DFT results

formula; symmetry; case; functional; remark; result; measured
ZnP2; Pna21; at 10 GPa; PET-MAD-S 1.6 (machine-learned potential); -; average volume per atom 17.6 A^3/atom; ZnP2 (P43212) at ambient pressure: volume 19.82 Å³/atom (diffraction)
BaGe7P10; P1, triclinic; -; r²SCAN-L; doubtful; hole effective mass (harmonic mean over directions) 0.731 m_0; -
Cl; Cmce; at 3 GPa; PET-OMAD-S+D3(BJ) (machine-learned potential); without LO-TO splitting; top zone-centre optical mode 461 cm^-1; Cl (Cmce) at ambient pressure: highest zone-centre phonon 539 cm⁻¹ (Raman spectroscopy)
CrInF6; R-3, rhombohedral; -; MACE-MPA-0 (machine-learned potential); -; average volume per atom 14.5 A^3/atom; -
Al8PAs4Sb3; R3m, rhombohedral; -; PET-MAD-S 1.6 (machine-learned potential); -; "elastic stiffness coefficient c44 31.75 GPa; ν_VRH 0.260; H_V (empirical estimate) 5.277 GPa; longitudinal acoustic velocity (polycrystalline average) 5.332 km/s; transverse wave speed c_T in a polycrystalline solid 3.037 km/s; θ_D from the mean sound velocity 343.8 K"; -
Ne; Im-3m, cubic; +2% equibiaxial strain in (001); HSE06+D3; -; CBM effective mass 0.76 m_0; unstrained Ne (solid, Fm-3m): electron mass 0.5 m_e (from Wannier series of Xe impurity, impurity exciton spectra)
Nb8Ru; I4/mmm; +1% uniaxial strain along [100]; DFT-r2SCAN; -; average volume per atom 17.4 A^3/atom; -
AuPTe; Cm, monoclinic; -1.2% uniaxial deformation along [010]; DFT-PBEsol; doubtful; mean magnitude of the group velocity on the Fermi surface 6.817 10⁵ m/s; -
In4Ga2Te3Se3; P3m1, trigonal; +2.4% equibiaxial strain in (0001); HSE06+D3; -; average volume per atom 32.3 A^3/atom; -
Ti5Ru3Ga2; P3m1, trigonal; -; PET-OMat-S (machine-learned potential); -; "G_VRH 29.37 GPa; VRH-averaged elastic modulus E 82.15 GPa; elastic stiffness coefficient c11 197.4 GPa; elastic stiffness coefficient c12 93.15 GPa; elastic stiffness coefficient c13 94.18 GPa; elastic stiffness coefficient c33 268.9 GPa"; -
MgHgCdSe3; P3m1, trigonal; -; DFT-r2SCAN; -; computed direct gap E_g,dir 0.664 eV; -
Ta2NbW5; Amm2, orthorhombic; -; DFT-PBEsol; -; average volume per atom 16.3 A^3/atom; -
C4H7BrINS2; Cc, monoclinic; at 6 GPa; PET-OMAD-S+D3(BJ) (machine-learned potential); without LO-TO splitting; top zone-centre optical mode 3116 cm^-1; -
21R-SiC; R3m; at 4 GPa; PET-MAD-S 1.6 (machine-learned potential); -; average volume per atom 10.2 A^3/atom; SiC (P3m1) at ambient pressure: volume 10.34 Å³/atom (diffraction)
VNiSi; Pnma, orthorhombic; -1% equibiaxial strain in (010); DFT-r2SCAN; -; "d_max from Si to its first coordination shell 2.548 Å; out-of-plane strain normal to (010) 1.234 %"; -
BaSrTi2O6; R3m, rhombohedral; -; HISS; -; CBM effective mass 0.78 m_0; -